Within r²SCAN, Ba2HfO4 (I4/mmm) is found to have a bulk modulus B0 of 120 GPa.
hexagonal In2La2I (P63/mmc) was studied in GGA-PBE, where its formation energy from the elements equals -0.7 eV per atom.
Sm(OH)2F (Pm) was studied in vdW-DF-cx, where its formation energy from the elements equals -2.5 eV per atom.
NaOH (R3m) was studied in r2SCAN+rVV10, where its atomic volume equals 10 Å³/atom. In the lab, NaOH (P21/m) shows a volume of 10.98 Å³/atom (diffraction).
orthorhombic Al2Be3Ni (Cmcm) was studied in r²SCAN, where its shear modulus equals 110 GPa and its elastic modulus (E) equals 264 GPa.
Within r2SCAN+rVV10, tetragonal PaSiAs (I4/mmm) is found to have a calculated band gap Eg of 0.0 eV.
cubic InNaK2H6 (Fm-3m) was studied in r2SCANh, where its calculated lowest direct bandgap equals 2.73 eV, its calculated density equals 2.50 g/cm³ and its energy above the lowest-energy combination of other phases equals 17 meV atom⁻¹.
trigonal AgNdTe2 (P-3m1) was studied in r²SCAN (remark: 4f moments left out), where its magnetization M equals 0.0 μB per atom.
Within r2SCAN+D4, monoclinic As2O2Cl6 (C2/m) is found to have a magnetization M of 0.0 μB per atom.
Within r²SCAN, cubic Fe4PaP12 (Im-3) is found to have a max. atomic moment of 0.77 μB, a saturation magnetization of 0.05 T and a ferromagnetic stabilization energy relative to the lowest competing magnetic order of 4.6 meV per magnetic atom.
tetragonal Co2TaScSb2 (I-42d) was studied in GGA-PBE, where its formation energy from the elements equals -0.6 eV per atom.
Within r2SCAN with spin-orbit coupling, trigonal TiZr2Se6 (P-3m1) is found to have a VB-edge spin splitting Δv from r2SCAN of 0.000 meV, a Rashba spin-orbit coupling strength at the top of the valence band in r2SCAN of 0.00 eV Å, a CBM spin splitting (r2SCAN) of 0.000 meV, an αR (CBM, r2SCAN) of 0.00 eV Å and a valley splitting at the valence band maximum (r2SCAN) of 0.000 meV.